Simulation summary

[PBEsol] BN (space group F-43m), +3% biaxial strain in the (111) plane (remark: without LO-TO splitting): maximum zone-center phonon frequency (no LO-TO splitting) = 1043 1/cm; vs experiment: unstrained BN (zinc blende, F-43m): highest zone-centre phonon 1055 cm⁻¹ (UV Raman)
[SevenNet-0 (machine-learned potential)] PbAl2ZrO6 (space group R32) (remark: without LO-TO splitting): maximum zone-center phonon frequency (no LO-TO splitting) = 770 1/cm
[PET-MAD-S 1.6 (machine-learned potential)] TiWO5 (space group I4mm) (remark: without LO-TO splitting): maximum zone-center phonon frequency (no LO-TO splitting) = 1023 1/cm
[PET-OMat-S (machine-learned potential)] Pb6SeS2Te3 (space group P31m) (remark: without LO-TO splitting): maximum zone-center phonon frequency (no LO-TO splitting) = 178 1/cm
[PET-OMAD-S (machine-learned potential)] GaInY2As4 (space group P4/mmm) (remark: without LO-TO splitting): maximum zone-center phonon frequency (no LO-TO splitting) = 211 1/cm
[PBE+D3(BJ)] beta-Bi2Pd, (001) in-plane biaxial strain of -1.2% (remark: without LO-TO splitting): maximum zone-center phonon frequency (no LO-TO splitting) = 110 1/cm
[PBE] SnTiSi2O8 (space group Cmmm) (remark: without LO-TO splitting): maximum zone-center phonon frequency (no LO-TO splitting) = 818 1/cm
[MACE-MPA-0 (machine-learned potential)] B2 HfRu (space group Pm-3m) (remark: without LO-TO splitting): maximum zone-center phonon frequency (no LO-TO splitting) = 146 1/cm
[PET-OMat-S (machine-learned potential)] Pb2Cd2SnTe5 (space group R3m) (remark: without LO-TO splitting): maximum zone-center phonon frequency (no LO-TO splitting) = 127 1/cm
[Stillinger-Weber (force field)] Hg2STe (space group P3m1) (remark: without LO-TO splitting): maximum zone-center phonon frequency (no LO-TO splitting) = 329 1/cm
[SevenNet-l3i5+D3(BJ) (machine-learned potential)] MgSc2PbO6 (space group Imm2) (remark: without LO-TO splitting): maximum zone-center phonon frequency (no LO-TO splitting) = 659 1/cm
[GFN1-xTB (tight binding)] Ge5C3 (space group P-43m), [001] axis strained by +2%, remaining dimensions unchanged (remark: without LO-TO splitting): maximum zone-center phonon frequency (no LO-TO splitting) = 498 1/cm
[PBE+D3(BJ)] 2H-WSe2, (0001) in-plane biaxial strain of -1.5% (remark: without LO-TO splitting): maximum zone-center phonon frequency (no LO-TO splitting) = 309 1/cm; vs experiment: unstrained WSe2 (P63/mmc): highest zone-centre phonon 310 cm⁻¹ (resonant Raman scattering)
[PBE+D3] Al2AsSb (space group R3m), (0001) in-plane biaxial strain of +1.5% (remark: without LO-TO splitting): maximum zone-center phonon frequency (no LO-TO splitting) = 351 1/cm
[PBE+D4] InTe (space group P-6m2) (remark: without LO-TO splitting): maximum zone-center phonon frequency (no LO-TO splitting) = 204 1/cm
[PET-OMat-S (machine-learned potential)] GeSc2Te4 (space group I-4m2) (remark: without LO-TO splitting): maximum zone-center phonon frequency (no LO-TO splitting) = 217 1/cm
[MACE-MPA-0 (machine-learned potential)] Ga6O (space group R-3m) (remark: without LO-TO splitting): maximum zone-center phonon frequency (no LO-TO splitting) = 506 1/cm
[PBEsol] GaPO4 (space group I-4) (remark: without LO-TO splitting): maximum zone-center phonon frequency (no LO-TO splitting) = 1034 1/cm
[LDA] WMoS4, 2D form (remark: without LO-TO splitting): maximum zone-center phonon frequency (no LO-TO splitting) = 465 1/cm
[PBE] HfTiS4 (space group Cmmm) (remark: without LO-TO splitting): maximum zone-center phonon frequency (no LO-TO splitting) = 397 1/cm
[PET-OMAD-S (machine-learned potential)] α-MoB2 (space group P6/mmm), -3% biaxial strain in the (0001) plane, other dimensions held (remark: without LO-TO splitting): maximum zone-center phonon frequency (no LO-TO splitting) = 972 1/cm
[PBE] BaSb2O6 (space group P-31m), +2.4% biaxial (0001) strain at constant perpendicular cell length (remark: without LO-TO splitting): maximum zone-center phonon frequency (no LO-TO splitting) = 597 1/cm
[PBEsol] zabuyelite (Li2CO3), +2.4% biaxial (001) strain at constant perpendicular cell length (remark: without LO-TO splitting): maximum zone-center phonon frequency (no LO-TO splitting) = 1452 1/cm; vs experiment: unstrained Li2CO3 (C2/c): highest zone-centre phonon 1468 cm⁻¹ (powder, ATR infrared spectroscopy)
[rigid-ion Morse (force field)] θ-Al2O3 (space group C2/m), +1% uniaxial strain along [010] (remark: without LO-TO splitting): maximum zone-center phonon frequency (no LO-TO splitting) = 929 1/cm; vs experiment: unstrained Al2O3 (corundum, R-3c): highest zone-centre phonon 751 cm⁻¹ (ceramic, Raman backscattering)
[LDA] InGaPAs (space group Pmm2), (001) in-plane biaxial strain of +1.5% (remark: without LO-TO splitting): maximum zone-center phonon frequency (no LO-TO splitting) = 321 1/cm
[PBEsol] Cu2NiAl (space group Fm-3m) (remark: without LO-TO splitting): maximum zone-center phonon frequency (no LO-TO splitting) = 312 1/cm
[r2SCAN] K2Se3 (space group Cmc2_1), (010) in-plane biaxial strain of -3% (remark: without LO-TO splitting): maximum zone-center phonon frequency (no LO-TO splitting) = 251 1/cm
[PBE] HfSiO4 (space group F-43m) (remark: without LO-TO splitting): maximum zone-center phonon frequency (no LO-TO splitting) = 1055 1/cm; vs experiment: HfSiO4 (I41/amd): highest zone-centre phonon 1022 cm⁻¹ (powder, Raman spectroscopy)
[PBEsol] MoS2, sheet, -0.8% biaxial strain in its plane (remark: without LO-TO splitting): maximum zone-center phonon frequency (no LO-TO splitting) = 476 1/cm
[r2SCAN] wurtzite CdS (remark: without LO-TO splitting): maximum zone-center phonon frequency (no LO-TO splitting) = 297 1/cm; vs experiment: CdS (F-43m): highest zone-centre phonon 246 cm⁻¹ (film, 4.1 nm, 100 K, in situ resonant Raman)
[PBE] GaSc4N5 (space group R-3m) (remark: without LO-TO splitting): maximum zone-center phonon frequency (no LO-TO splitting) = 647 1/cm
[SevenNet-0 (machine-learned potential)] cubic perovskite GeTiO3 (remark: without LO-TO splitting): maximum zone-center phonon frequency (no LO-TO splitting) = 531 1/cm